HSE06 run on orthorhombic tin(II) selenide (space group Pnma, #62), 2D sheet, 3 layers thick finished: ionization potential = 4.77 eV [measured: SnSe (orthorhombic (GeS-type, Pnma)): ionisation energy = 4.92 eV ((100) face, XPS secondary cut-off)]
PBE run on Sc4YN5 (space group C2/m, #12), (1 0 0) surface, slab thickness = 9.4 Å finished: ionization potential = 3.77 eV
r2SCAN run on clausthalite (lead(II) selenide), (0 0 1) surface, slab thickness = 15.5 Å finished: ionization potential = 4.69 eV
PBE+D3 run on zincblende Sn0.5Ge0.5, (1 1 0) surface, 10.8 Å thick hydrogen-passivated film finished: ionization potential = 4.43 eV